rhombohedral bismuth triselenide in R-3m, rhombohedral by hybrid DFT (HSE06) → calculated band gap 0.83 eV; vs experimental value: band gap 0.22 eV (rhombohedral tetradymite, 10 K, luminescence)
nitrosyl fluoride in P212121, orthorhombic by r2SCAN+rVV10 → calculated band gap 3.45 eV
yttrium indium selenide (YInSe3) in Pnma, orthorhombic by hybrid DFT (HSE06) → calculated band gap 1.74 eV
Cu2SrGeS4 in P3221, trigonal by hybrid DFT (HSE06) → calculated band gap 2.37 eV; vs experimental value: Cu2SrGeS4 (trigonal): band gap 2.8 eV
zinc indium tin oxide (ZnIn2SnO6) in Ibca, orthorhombic by an optimally tuned hybrid with spin-orbit coupling → calculated band gap 3.22 eV
Bi7WAs8S24 in P1 by hybrid DFT (HSE06) → calculated band gap 1.25 eV
K3Ta3O6(BO3)2 in P-62m by hybrid DFT (HSE06) → calculated band gap 4.23 eV; vs experimental value: band gap 4.0 eV (powder, polymerisable complex gel synthesis)
Y2CS in R-3m, rhombohedral by QSGW → calculated band gap 0.66 eV
rhodium indium gallium antimonide (RhIn15Ga16Sb32) in C2, monoclinic by hybrid DFT (HSE06) → calculated band gap 0.31 eV
rhodium silicide (Rh2Si) in Pnma, orthorhombic by hybrid DFT (HSE06) → calculated band gap 0.00 eV
Zr8Cr8CuAg7S32 in Fmm2, orthorhombic by DFT (r2SCAN) → calculated band gap 0.79 eV
sodium orthotitanate in P-1, triclinic by hybrid DFT (HSE06) → calculated band gap 4.98 eV
ZnMgSeS in R3m, rhombohedral by hybrid DFT (HSE06) → calculated band gap 2.98 eV
RaCaTi2O6 in P4/mmm by hybrid DFT (HSE06) → calculated band gap 3.31 eV
calcite-type aluminium orthoborate by DD-RSH-CAM → calculated band gap 10.31 eV
AlZnSbTe in R3m, rhombohedral by an optimally tuned hybrid with spin-orbit coupling → calculated band gap 2.01 eV
barium aluminum nitride (Ba3Al2N4) in Pnna, orthorhombic by hybrid DFT (HSE06) → calculated band gap 2.63 eV
indium gallium titanium fluoride (InGa7Ti8F48) in P-1, triclinic by r2SCAN+U → calculated band gap 1.92 eV
SnGe2O6 in Ibam by hybrid DFT (HSE06) → calculated band gap 4.60 eV
barium neodymium oxide (Ba3Nd4O9) in Cc, monoclinic by DD-RSH-CAM (remark: 4f levels left out) → calculated band gap 6.04 eV
zinc indium aluminum oxide (Zn7In16AlO32) in P-43m, cubic by r2SCANh → calculated band gap 0.00 eV
intermetallic LiPdGa2 in Fm-3m, cubic by DFT (r2SCAN) → calculated band gap 0.00 eV
bismuth indium gallium oxide (Bi7In8GaO24) in P1, triclinic by DD-r2SCANH with spin-orbit coupling → calculated band gap 4.10 eV
lead titanium tin oxide (PbTi2SnO6) in P4mm, tetragonal by G0W0 with spin-orbit coupling → calculated band gap 2.60 eV